Calculated properties

PBE+D3(BJ) gives BiSbSeTe2 (space group P2_1/m) a volume of 31 Å³/atom.
DFT-LDA predicts that BaI2 (space group Pnma) has a volume of 39 Å³/atom. In experiments on it, the volume is 42.18 Å³/atom (diffraction).
MACE-MPA-0 (machine-learned potential) gives Tl2Ga2SeTe3 (space group Cmcm) a volume of 32 Å³/atom.
r2SCAN+D3(BJ) gives ZnCd3Te3Se (space group R3m) a volume of 31 Å³/atom.
DFT (PBEsol) predicts that RuRhGa2 (space group Fm-3m) has a volume of 13 Å³/atom.
DFT (PBE) predicts that Ca2ZnN2 (space group I4/mmm) has a volume of 16 Å³/atom. In experiments on Ca2ZnN2 (I4/mmm), the volume is 16.26 Å³/atom (diffraction).
PBE+D3(BJ) gives manganese thiogallate (space group R3m) a volume of 20 Å³/atom. Experimentally, MnGa2S4 (C2/c) has a volume of 20.77 Å³/atom (diffraction).
r2SCAN meta-GGA gives Cu3TaSeS3 (space group R3m) a volume of 21 Å³/atom.
DFT (PBEsol) gives InGaAl2O6 (space group Cm) a volume of 11 Å³/atom.
DFT (PBEsol) gives HgZnSeSO8 (space group Pm) a volume of 13 Å³/atom.
MACE-MPA-0 (machine-learned potential) predicts that IrPt (space group Pmmn) has a volume of 15 Å³/atom.
revPBE predicts that Cd5ZnO6 (space group C2/m) has a volume of 13 Å³/atom.
PET-MAD-S 1.6 (machine-learned potential) predicts that ZrWN2 (space group P-6) has a volume of 12 Å³/atom.
DFT (PBEsol) gives BaLa2Cl8 (space group C2/m) a volume of 26 Å³/atom.
DFT (PBEsol) predicts that CaCH2O3Cl (space group C2/m) has a volume of 12 Å³/atom. Experiment gives CaCH2O3Cl (C2/m) a volume of 11.88 Å³/atom (diffraction).
MACE-MPA-0 (machine-learned potential) gives Pd3Pb (space group Pm-3m) a volume of 17 Å³/atom. In the lab, it shows a volume of 16.16 Å³/atom (diffraction).
PET-OMAD-S (machine-learned potential) gives tellurium (space group Cmmm) a volume of 31 Å³/atom. Experiment gives Te (P3121) a volume of 33.94 Å³/atom (diffraction).
DFT (PBEsol) predicts that NbW3Ti2C6 (space group C2/m) has a volume of 10 Å³/atom.
r2SCAN+rVV10 gives GeSb2Te4 (space group R3m) a volume of 31 Å³/atom.
DFT (PBEsol) gives MoSi2-type FeAl2 a volume of 12 Å³/atom.
MACE-MPA-0 (machine-learned potential) predicts that Fe2SbAsS2 (space group P-1) has a volume of 15 Å³/atom.
GFN1-xTB (tight binding) predicts that SiGeC2 (space group P-4m2) has a volume of 12 Å³/atom.
Vashishta (force field) predicts that α-quartz SiO2 (space group P3121) has a volume of 13 Å³/atom. In the lab, SiO2 (P3121) shows a volume of 12.54 Å³/atom (diffraction).
r2SCAN meta-GGA gives MoCr2Ge6 (space group C222) a volume of 14 Å³/atom.